Compound; Space group; Case; lab value; Theory; Remark; Result
TaRuNi₄; F4̄3m; -; -; hybrid DFT (HSE06); doubtful; softest optical mode frequency at q = 0 (negative if unstable) -145.2 cm^-1
ordered Sr₀.₂₅Ca₀.₇₅O; Pm3̄m; biaxial ε_∥ = +1%, (001) plane; -; HSE06+BSE; -; n at 589 nm including e–h interaction 2.018
GaAl₄N₂As₃; R3m; biaxial ε_∥ = +1.5%, (0001) plane; -; DFT (PBEsol); -; mean atomic volume 17.8 Å3/atom
BaYNO; P4/mmm; -; -; DFT (PBEsol); -; "c44 56.74 GPa; polycrystalline Poisson's ratio ν (Hill average) 0.251; longitudinal sound speed in the polycrystalline material 5.694 km s⁻¹; speed of sound (shear waves, polycrystal) 3.282 km s⁻¹; Θ_D (elastic) 417.0 K"
CoPdGe₄; R3̄m; biaxial ε_∥ = -3%, (0001) plane; -; DFT (r2SCAN); -; "average DOS within approximately ±0.2 eV of the Fermi level 0.298 states/eV per atom; average in-plane stress (σ_xx + σ_yy)/2 (tensile > 0) -2.257 GPa"
IrPSe; P2₁3; -; -; hybrid DFT (HSE06); -; formation energy from the elements -0.84 eV/atom
B33 HfNi; -; -; -; hybrid DFT (HSE06); -; "average DOS within approximately ±0.2 eV of the Fermi level 0.473 states/eV per atom; mean carrier speed at the Fermi energy 4.023 10⁵ m/s"
V₉Ti₂Re; Cmmm; biaxial ε_∥ = +1%, (010) plane; -; DFT (r2SCAN); -; "lattice parameter along the a axis 4.294 Å; unit-cell parameter b 12.85 Å; c-axis length 6.095 Å; crystallographic density D_x 7.314 g/cc; mean nearest-neighbour (NN) spacing 2.570 Å; minimum first-shell coordination distance d_min of V 2.495 Å"
MgScZr; P3m1; -; -; DFT (r2SCAN); -; ρλ figure of merit for c-axis transport 35.13 10⁻¹⁶ Ω m²
rhombohedral BaBiO3; R-3; -0.8% uniaxial strain along [0001]; unstrained BaBiO3 (R-3): volume 16.52 Å³/atom (diffraction); DFT (r2SCAN); -; mean atomic volume 16.5 Å3/atom
SnPt₂S₂Se₄; C2/m; -; -; HSE06+D3(BJ); -; softest optical mode frequency at q = 0 (negative if unstable) 78.58 cm^-1
Sr₂TiNbO₆; I4/m; -; -; DFT (PBEsol); without LO-TO splitting; maximum zone-center phonon frequency (no LO-TO splitting) 782 cm^-1
Cd₃ZnSTe₃; P3m1; -; -; DFT (PBEsol); without LO-TO splitting; maximum zone-center phonon frequency (no LO-TO splitting) 270 cm^-1
SnTiO₃; P2₁/m; -; -; rVV10; -; "speed of sound (shear waves, polycrystal) 2.353 km s⁻¹; Θ_D (elastic) 316.2 K"
HfRu₂P₂; I4/mmm; -; -; MACE-MPA-0 (machine-learned potential); -; bulk modulus K 220 GPa
InCdF₃; Pm3̄m; -; -; vdW-DF-cx; -; bulk modulus K 77 GPa
V₆RuPd; Pm3̄; -; -; hybrid DFT (HSE06); -; calculated energy band gap 0.00 eV
HfScAu₈Zn₂; P1̄; P = 4.5 GPa; -; DFT (PBEsol); -; average DOS within approximately ±0.4 eV of the Fermi level 0.328 states/eV per atom
GaBiS₄; Cmmm; -; -; DFT (PBEsol); without LO-TO splitting; maximum zone-center phonon frequency (no LO-TO splitting) 288 cm^-1
BeCd₃TeS₃; R3m; in the BeHg₃TeS₃ lattice; -; HSE12; -; softest optical mode frequency at q = 0 (negative if unstable) 49.73 cm^-1
Hf₂GeSiO₈; C2/m; -; -; SevenNet-0+D3(BJ) (machine-learned potential); -; formation energy from the elements -2.84 eV/atom
BiSbO₃; Pna2₁; under uniaxial strain of +3% in the [100] direction; -; DFT (r2SCAN); without LO-TO splitting; maximum zone-center phonon frequency (no LO-TO splitting) 669 cm^-1
RbH₂I; Pmmn; -; -; DFT (PBEsol); -; "mean high-frequency relative permittivity 2.396; static refractive index n(0) averaged over directions 1.548"
SrMgTaPt₂; I4̄m2; -; -; MACE-MPA-0 (machine-learned potential); without LO-TO splitting; maximum zone-center phonon frequency (no LO-TO splitting) 284 cm^-1
ordered Mg₀.₅Zn₀.₅Se; R3m; -; -; DFT (r2SCAN); -; "isotropic average of the lattice thermal conductivity tensor at 300 K 14.12 W/m-K; phonon thermal conductivity κ_ph in the plane normal to c at 300 K 14.76 W/m-K; c-axis lattice thermal conductivity at 300 K 12.83 W/m-K; isotropic average of the lattice thermal conductivity tensor at 300 K in the absence of isotopic disorder 15.07 W/m-K"
Ca4TeO3; Pm-3m; -; -; SOGGA; -; "speed of sound (shear waves, polycrystal) 3.607 km s⁻¹; Θ_D (elastic) 443.9 K"
AgBTe₂; C2/m; -; -; PET-MAD-S 1.6 (machine-learned potential); -; "Voigt–Reuss–Hill shear modulus 17.40 GPa; Young's modulus E in the Hill approximation 44.84 GPa; polycrystalline Poisson's ratio ν (Hill average) 0.288; longitudinal sound speed in the polycrystalline material 3.079 km s⁻¹; speed of sound (shear waves, polycrystal) 1.679 km s⁻¹; Θ_D (elastic) 190.3 K"
MgS₂O₆; R3; -; -; HSE06+D3(BJ); -; mean atomic volume 13.8 Å3/atom
YIn3Cu4O8; R-3m; -; -; DFT (PBEsol); doubtful; "mean high-frequency relative permittivity 5.462; isotropic average of the lattice thermal conductivity tensor at 300 K 9.654 W/m-K; phonon thermal conductivity κ_ph in the plane normal to c at 300 K 8.401 W/m-K; c-axis lattice thermal conductivity at 300 K 12.16 W/m-K; isotropic average of the lattice thermal conductivity tensor at 300 K in the absence of isotopic disorder 9.749 W/m-K; static refractive index n(0) averaged over directions 2.337"
AgIn₂; Fm3̄m; -; -; DFT (PBEsol); -; formation energy from the elements -0.04 eV/atom
HfRuN; P4/nmm; -; -; LAK; -; calculated energy band gap 0.00 eV
La₂FeAlO₆; I4/m; (001)-plane biaxial strain: +3%, cell clamped out of plane; -; HLE17; not the ground state; total magnetic moment per atom 0.50 μ_B/atom